Computed values

epsilon-TiO by DFT (PBEsol) → average volume per atom 10.1 A^3/atom; vs expt.: TiO (Fm-3m): volume 9.11 Å³/atom (diffraction)
Hf3BN2 [Immm] by WC → D(E) averaged from about 0.2 eV below to about 0.2 eV above EF 0.234 states/eV per atom
La3MnAlS7 [P63], ferromagnetic order by hybrid DFT (HSE06) → magnetization M 0.42 μB per atom
Ti2IrAl3 [Cmmm] by MACE-MPA-0 (machine-learned potential) → Voigt–Reuss–Hill shear modulus 70.85 GPa, Hill Young's modulus EH 184.1 GPa, νH 0.299, polycrystalline longitudinal elastic wave velocity vl 6.089 km s⁻¹, transverse wave speed cT in a polycrystalline solid 3.258 km s⁻¹, Debye temperature from elastic constants 436.4 K
Ca2FeRu3Si2P2 [C2] by DFT (r2SCAN) → D(E) averaged from about 0.4 eV below to about 0.4 eV above EF 0.492 states/eV per atom
LiAg2TaSe4 [I-4], -4.5% uniaxial strain along [100] by PET-OMat-S+D3(BJ) (machine-learned potential) → energy relative to the unstrained structure 3.153 meV per atom, σ_uniaxial (tensile > 0) -0.867 GPa
SrMg2Sb2O8 [R-3], +2.25% biaxial strain parallel to (0001) by hybrid DFT (HSE06) → cell length a 5.293 angstrom, lattice parameter c 22.23 angstrom, ρ 4.690 g/cm^3, mean nearest-neighbour distance 2.002 angstrom, shortest bond length from O to its first coordination sphere 1.848 angstrom, first-shell O bond distance (max.) 2.104 angstrom
NbSn3Se7Te [P3m1] by HSE06+D3(BJ) → D(E) averaged from about 0.4 eV below to about 0.4 eV above EF 0.385 states/eV per atom
Hf2Sn3S4Se6 [P3m1], -1.5% biaxial strain in the (0001) plane by B3LYP → calculated energy band gap 1.39 eV
IrF4 [Fdd2], at 7.5 GPa by DFT (r2SCAN) → cell length a 9.003 angstrom, b lattice parameter 9.619 angstrom, lattice parameter c 5.222 angstrom, ρ 7.879 g/cm^3, mean nearest-neighbour distance 1.917 angstrom, shortest bond length from Ir to its first coordination sphere 1.874 angstrom; vs expt.: IrF4 (Fdd2): a = 9.25 Å (296 K, X-ray powder diffraction, on the paper's own axes)
AgHgSI [Pmma], +1.6% biaxial strain parallel to (001) by WC → electron effective mass m* 0.24 m_0
columbite-type SnO2, +2.4% uniaxial deformation along [001], cell otherwise fixed by HSEsol → onset of the high-absorption region (α ≥ 10/μm) 4.672 eV, reflectance at 589 nm 10.95 %, RI at 589 nm 1.989, optical extinction coefficient at a wavelength of 589 nm 0.000, RI at 193 nm 2.203, optical extinction coefficient at a wavelength of 193 nm 0.410; vs expt.: unstrained SnO2 (P42/mnm): refractive index 2 (at 589 nm)